First-principles data

SevenNet-0 (machine-learned potential) predicts that ZrSnGeSiO8 (Pm, #6) has an atomic volume of 11 Å³/atom. PET-OMAD-S (machine-learned potential) gives In2GaAlAs4 (Cm, #8) an atomic volume of 26 Å³/atom. DFT (LDA) gives polar orthorhombic zirconium(IV) oxide an atomic volume of 11 Å³/atom. Experiment gives it a volume of 11.28 Å³/atom (diffraction). SevenNet-l3i5 (machine-learned potential) predicts that PbAl2O4 (lead aluminate) (Ama2, #40) has an atomic volume of 15 Å³/atom. As measured, PbAl2O4 (Ama2) has a volume of 14.14 Å³/atom (diffraction). PET-OMat-S (machine-learned potential) predicts that Fe3CoPdNi (Amm2) has an atomic volume of 12 Å³/atom. GFN1-xTB (tight binding) gives SiGe (P21) an atomic volume of 25 Å³/atom. DFT-PBE predicts that h-BN-type magnesium monoxide has an atomic volume of 11 Å³/atom. Measurements on MgO (Fm-3m) find a volume of 9.34 Å³/atom (diffraction). DFT (LDA) predicts that sulvanite-type copper vanadium selenide has an atomic volume of 20 Å³/atom. DFT-PBEsol predicts that Al5In3P4As2Sb2 (Cm, #8) has an atomic volume of 25 Å³/atom. DFT-PBEsol predicts that In2Ga (I4/mmm, #139) has an atomic volume of 23 Å³/atom. RPBE predicts that K2AlF5 (dipotassium pentafluoroaluminate) (P4/mmm, #123) has an atomic volume of 18 Å³/atom. Experimentally, it has a volume of 16.45 Å³/atom (diffraction). PET-OMat-S (machine-learned potential) gives Mn2P (dimanganese phosphide) (P-62m, #189) an atomic volume of 12 Å³/atom. In the lab, it shows a volume of 12.26 Å³/atom (diffraction). DFT-PBEsol gives Na5ReO6 (C2/m, #12) an atomic volume of 12 Å³/atom. Measurements on it find a volume of 10.83 Å³/atom (diffraction). PET-OMat-S (machine-learned potential) predicts that TaVN2 (P-6, #174) has an atomic volume of 10 Å³/atom. MACE-MPA-0 (machine-learned potential) gives arsenopyrite-type RuSbS an atomic volume of 19 Å³/atom. DFT-PBEsol gives TiSnS4 (Imma) an atomic volume of 21 Å³/atom.